Calculated properties

We ran DFT (r2SCAN) on an Au substitutional on Sc (AuSc) in wolframite-type ScNbO4 (1 out of 4) (remark: doubtful) and found that its calculated largest Eg near the Fermi energy is 1.512 eV. In the lab, undoped ScNbO4 (monoclinic wolframite-type, P2/c) shows a band gap of 4.8 eV (powder, UV-vis diffuse reflectance). We ran HSEsol+SOC on a neutral Se vacancy (site 6 of 6) in a sheet of SnPt3S2Se6 (36-atom cell) and found that its calculated largest Eg near the Fermi energy is 0.932 eV and its calculated gap between the highest occupied and lowest unoccupied levels is 0.932 eV. When a neutral interstitial F atom (F(i)) in LaNiO6At (#149) (27-atom host supercell) is calculated with r2SCAN+rVV10, the calculated largest Eg near the Fermi energy is 0.371 eV and the calculated gap between the highest occupied and lowest unoccupied levels is 0.246 eV. We ran LDA+SOC on stannite CuZn2InS4 (I-42m) and found that its calculated largest Eg near the Fermi energy is 0.667 eV and its calculated gap between the highest occupied and lowest unoccupied levels is 0.667 eV.